Compound & Symmetry & System & experimental value & Method & Remark & Highest phonon wavenumber at q = 0 (without LO–TO splitting) [cm-1] \\
\hline
Ag2PdGeO4 & I-4m2 & - & - & SevenNet-l3i5 (machine-learned potential) & without LO-TO splitting & 611 \\
ordered Sb2Se0.5Te2.5 & - & two-dimensional structure, biaxial in-plane strain ε = +0.5% & - & GGA-PBE & without LO-TO splitting & 173 \\
InBNAs & P-6m2 & - & - & r²SCAN+D3(BJ) & without LO-TO splitting & 741 \\
ordered AlAs0.5Sb0.5 & R3m & ε_biax = +0.8% in the (10-10) plane & - & MACE-MPA-0+D3(BJ) (machine-learned potential) & without LO-TO splitting & 344 \\
lithium zinc phosphide & F-43m & lattice fixed to that of LiZnAs & unstrained LiZnP (F-43m): highest zone-centre phonon 363 cm⁻¹ (Raman scattering) & MACE-MPA-0 (machine-learned potential) & without LO-TO splitting & 276 \\
TiWAs2 & Imm2 & +0.5% biaxial strain in the (010) plane & - & PET-OMat-S (machine-learned potential) & without LO-TO splitting & 318 \\
Y3CdAlS7 & P6_3 & - & - & PET-MAD-S 1.6 (machine-learned potential) & without LO-TO splitting & 466 \\
Ca3ZnO4 & Pm-3m & - & - & rigid-ion Morse (force field) & without LO-TO splitting & 576 \\
ScCu2InO4 & P-3m1 & ε_biax = +1% in the (0001) plane & - & r²SCAN & without LO-TO splitting & 735 \\
GeScSbSe4 & I-4m2 & - & - & PET-OMAD-S (machine-learned potential) & without LO-TO splitting & 253 \\
YPt2AlP & P4/nmm & - & - & GGA-PBEsol & without LO-TO splitting & 371 \\
WSeTe & P-3m1 & ε_biax = -1% in the (0001) plane & - & r²SCAN+D3(BJ) & without LO-TO splitting & 288 \\